{"compound": "CuFeSeTe", "space_group": "R3m, no. 160", "method": "DFT (PBE)", "density of states within about 0.2 eV of the Fermi energy [states/eV per atom]": 0.663, "mean Fermi speed [10⁵ m/s]": 3.562, "spin polarisation in the vicinity of the Fermi level [%]": -27.04, "maximum local spin moment [μB]": 2.692}
{"compound": "CdSnO3 (cadmium metastannate)", "space_group": "Cm, no. 8", "method": "DFT (PBE)", "V/N [Å3/atom]": 13.1}
{"compound": "LaIr5", "space_group": "P6/mmm, no. 191", "experimental value": "a = 5.385, c = 4.213 Å (diffraction)", "method": "DFT (PBEsol)", "mass density [g/cc]": 17.39, "average nearest-neighbor distance [angstrom]": 2.710, "unit-cell edge length a [angstrom]": 5.317, "c-axis lattice parameter [angstrom]": 4.292, "Ir-site bond distance averaged over the first neighbor shell [angstrom]": 2.645}
{"compound": "AsRuO3", "space_group": "R3m, no. 160", "system": "+1.6% biaxial strain in the (0001) plane, other dimensions held", "method": "DFT (LDA)", "average nearest-neighbor distance [angstrom]": 1.891, "shortest center-to-vertex distance in the Ru coordination polyhedron [angstrom]": 2.000, "longest Ru–neighbour distance in the first coordination sphere [angstrom]": 2.059}
{"compound": "Pb4CdSe3Te2", "space_group": "Cm, no. 8", "method": "DFT (PBE)", "mean distance d_avg of the 6 nearest atoms from the Cd site [angstrom]": 2.956}
{"compound": "BaSr2Ti3O9", "space_group": "Cmmm, no. 65", "method": "rigid-ion Morse (force field)", "V/N [Å3/atom]": 12.3}
{"compound": "Al2AsSb", "space_group": "P3m1, no. 156", "system": "-1% biaxial strain in the (0001) plane", "method": "PET-OMat-S (machine-learned potential)", "strain energy E_s [meV/atom]": 2.158, "average of the two in-plane principal stresses (tension taken as positive) [GPa]": -1.298}
{"compound": "TiSiO4", "space_group": "Pmc21", "method": "DFT (PBE)", "lowest ω_opt(Γ) (< 0 if imaginary) [cm-1]": 33.11, "mean high-frequency relative permittivity": 2.699, "long-wavelength index of refraction (isotropic average)": 1.643}
{"compound": "WN (tungsten mononitride)", "space_group": "P63/mmc, no. 194", "system": "+1.5% biaxial strain in the (0001) plane", "method": "DFT (LDA)", "density of states within about 0.2 eV of the Fermi energy [states/eV per atom]": 0.323}
{"compound": "Al3GaO6", "space_group": "R-3", "system": "R-3 order with 50% unlike pairs", "method": "MACE-MPA-0 (machine-learned potential)", "E − E(R3 ordering) [meV/atom]": 3.216}
{"compound": "ZnSnO2", "space_group": "P4mm", "method": "PBE+D3(BJ)", "formation energy from the elements [eV/atom]": -1.13}
{"compound": "Na2TaNbO6", "space_group": "Pmm2", "method": "HSE06@PBE", "theoretical bandgap energy [eV]": 3.82}
{"compound": "bcc tin", "space_group": "Im-3m, no. 229", "method": "DFT (LDA)", "density of states within about 0.2 eV of the Fermi energy [states/eV per atom]": 0.571, "mean Fermi speed [10⁵ m/s]": 14.83}
{"compound": "Ge3Sb4", "space_group": "P31c", "method": "DFT (r2SCAN)", "theoretical bandgap energy [eV]": 0.00}
{"compound": "PdNi5Al6", "space_group": "C2/m, no. 12", "system": "+0.75% biaxial strain in the (010) plane", "method": "DFT (LDA)", "theoretical bandgap energy [eV]": 0.00}
{"compound": "Bi2Te3-type In2Te3", "space_group": "R-3m", "experimental value": "In2Te3 (F-43m): formation enthalpy = -47.4 kcal/mol (298 K, combustion calorimetry)", "method": "r²SCAN+D3(BJ)-ATM", "remark": "doubtful: it includes the strain energy of another functional's geometry", "formation energy from the elements [eV/atom]": -0.36}
{"compound": "cubic perovskite caesium lead iodide", "method": "HSE06@PBE", "theoretical bandgap energy [eV]": 1.96}
{"compound": "CuNb", "space_group": "Pm-3m", "method": "DFT (PBEsol)", "V/N [Å3/atom]": 14.7}
{"compound": "Pb2SnTiO6", "space_group": "Imm2, no. 44", "method": "hybrid DFT (HSE06)", "theoretical bandgap energy [eV]": 4.16}
{"compound": "TiCoBi", "space_group": "F-43m, no. 216", "method": "DFT (r2SCAN)", "mass density [g/cc]": 9.764, "average nearest-neighbor distance [angstrom]": 2.593, "unit-cell edge length a [angstrom]": 5.989, "mean distance d_avg of the 4 nearest atoms from the Ti site [angstrom]": 2.593}
{"compound": "CdMgSe2", "space_group": "P-6m2, no. 187", "method": "rev-vdW-DF2", "V/N [Å3/atom]": 30.1}
{"compound": "Hf3TiO8", "space_group": "P2/m, no. 10", "system": "+0.5% biaxial strain in the (100) plane", "method": "DFT (PBE)", "strain energy E_s [meV/atom]": 0.536, "average of the two in-plane principal stresses (tension taken as positive) [GPa]": 1.513}
{"compound": "GeSc2Se2Te2", "space_group": "Imm2, no. 44", "method": "rev-vdW-DF2", "remark": "doubtful", "hole effective mass (harmonic mean over directions) [m0]": 0.536}
{"compound": "PtNiSi2", "space_group": "Pm, no. 6", "system": "+1.5% shear strain between [100] and [010]", "method": "PET-OMAD-S (machine-learned potential)", "strain energy E_s [meV/atom]": 0.847, "σ_shear [GPa]": 1.333}
{"compound": "CoNiSi4", "space_group": "R-3m", "system": "at 2.5 GPa", "method": "MACE-MPA-0 (machine-learned potential)", "V/N [Å3/atom]": 13.0}
{"compound": "α-quartz silicon dioxide", "system": "+1% biaxial strain in the (0001) plane", "experimental value": "unstrained SiO2 (P42/mnm): optical gap = 8.75 eV (single crystal, 290 K, optical absorption threshold)", "method": "GW (G₀W₀@PBE)", "theoretical min. direct gap [eV]": 9.167}
{"compound": "Sc4InGaN6", "space_group": "Pm, no. 6", "method": "RPBE", "remark": "doubtful: it includes the strain energy of another functional's geometry", "formation energy from the elements [eV/atom]": -1.22}
{"compound": "InAl2AsBi2", "space_group": "Cm, no. 8", "system": "on the lattice of InAl2AsSb2", "method": "DFT (r2SCAN)", "average nearest-neighbor distance [angstrom]": 2.556, "mean distance d_avg of the 4 nearest atoms from the Bi site [angstrom]": 2.742}
{"compound": "Al4TeSeS2", "space_group": "P3m1", "system": "+1.5% biaxial strain in the (0001) plane", "method": "PBE+D3(BJ)", "remark": "without LO-TO splitting", "ω_max(Γ) [cm-1]": 460}
{"compound": "Li4TiO4 (lithium orthotitanate)", "space_group": "Cmcm, no. 63", "system": "+0.5% uniaxial strain along [001]", "method": "DFT (PBE)", "remark": "doubtful: the k-points may have missed a band edge, or a crossing of bands", "electron effective mass [m0]": 5.40}
{"compound": "K2TiWO6", "space_group": "P4/mmm, no. 123", "method": "DFT (r2SCAN)", "V/N [Å3/atom]": 12.1}
{"compound": "LiV2O5", "space_group": "Pmmn", "method": "DFT (LDA)", "maximum local spin moment [μB]": 0.001}